Calculated properties

Q: What does PET-OMAD-S (machine-learned potential) give for alpha-quartz SiO2?
A: The atomic volume is 12.9 A^3/atom.
As measured, it has a volume of 12.56 Å³/atom (diffraction).

Task: estimate the DFT (PBEsol) result for TiV2NbSi4 (space group #25).
Answer: atomic volume 14.0 A^3/atom

Task: estimate the DFT (PBEsol) result for cubic Li3Bi (space group #225) ((001) in-plane biaxial strain of +1.2%).
Answer: atomic volume 18.5 A^3/atom

Task: estimate the DFT-LDA result for SnCd3Se2Te2 (space group P4mm).
Answer: atomic volume 25.2 A^3/atom

Q: What does DFT (PBE) give for Mg3CdZn2O6 (space group #156) (ε_[11-20] = -0.5%, uniaxial)?
A: The atomic volume is 13.0 A^3/atom.

Q: What does r2SCAN meta-GGA give for AuInSbCl (space group #160) (at p = 1.5 GPa)?
A: The atomic volume is 26.0 A^3/atom.

Task: estimate the GFN1-xTB (tight binding) result for Ti2CN (space group #12) (atomic ordering with C2/m symmetry).
Answer: atomic volume 9.5 A^3/atom

Q: What does vdW-DF-C09 give for alpha-WO3 (space group #130)?
A: The atomic volume is 13.3 A^3/atom.
In experiments on it, the volume is 13.74 Å³/atom (diffraction).

Task: estimate the PW91 result for Fe4N (space group Pm-3m) (no spin).
Answer: atomic volume 9.8 A^3/atom
As measured, Fe4N (P-43m) has a volume of 10.89 Å³/atom (diffraction).

Task: estimate the LAK result for NaLaZr2O6 (space group I-42m) (+2% biaxial strain in the (001) plane).
Answer: atomic volume 14.3 A^3/atom

Q: What does PET-OMat-S (machine-learned potential) give for Cu2CaGeTe4 (space group #121) (at p = 4 GPa)?
A: The atomic volume is 25.5 A^3/atom.

Q: What does r2SCAN meta-GGA give for YGa3N4 (space group #65)?
A: The atomic volume is 10.8 A^3/atom.

Q: What does PET-OMAD-S (machine-learned potential) give for ZrAl3-type Pd3In (space group I4/mmm) (started as I4/mmm (form 1))?
A: The atomic volume is 15.6 A^3/atom.

Q: What does DFT (PBE) give for WN2 (space group #227) (ε_[001] = +4.5%, uniaxial)?
A: The atomic volume is 26.4 A^3/atom.
In experiments on unstrained WN2 (R-3m), the volume is 13.18 Å³/atom (diffraction).

Task: estimate the LAK result for Ag3CdNiSe4 (space group #215) (spin-paired calculation).
Answer: atomic volume 26.3 A^3/atom

Task: estimate the DFT (PBEsol) result for Ta2NbWRu4 (space group #99) (at p = 8 GPa).
Answer: atomic volume 14.9 A^3/atom

Q: What does DFT-LDA give for In5AsSb4 (space group P4/mmm)?
A: The atomic volume is 24.4 A^3/atom.

Q: What does DFT (PBEsol) give for rhombohedral BiFeO3 (space group #161) (ε_[1-100] = -3%, uniaxial)?
A: The atomic volume is 12.0 A^3/atom.
Experiment gives unstrained BiFeO3 (R3c) a volume of 12.40 Å³/atom (10 K, diffraction).

Task: estimate the DFT (PBE) result for PtPdSi2 (space group #31) ((001) in-plane biaxial strain of -1%).
Answer: atomic volume 15.1 A^3/atom

Q: What does DFT (PBEsol) give for ZnCdIn4Se8 (space group C2)?
A: The atomic volume is 27.4 A^3/atom.

Task: estimate the PET-MAD-S 1.6 (machine-learned potential) result for 18R-ZnS (space group R3m) (+1% biaxial strain in the (0001) plane).
Answer: atomic volume 19.9 A^3/atom
As measured, unstrained ZnS (16-layer polytype, P63mc) has a volume of 19.78 Å³/atom (diffraction).

Task: estimate the DFT-LDA result for Na2PtCl6 (space group #225).
Answer: atomic volume 22.0 A^3/atom

Q: What does DFT-LDA give for In2SbAs (space group #115)?
A: The atomic volume is 30.3 A^3/atom.

Task: estimate the DFT (PBE) result for Hf3Zr2C2N3 (space group #8) ((100) in-plane biaxial strain of -1.5%).
Answer: atomic volume 12.0 A^3/atom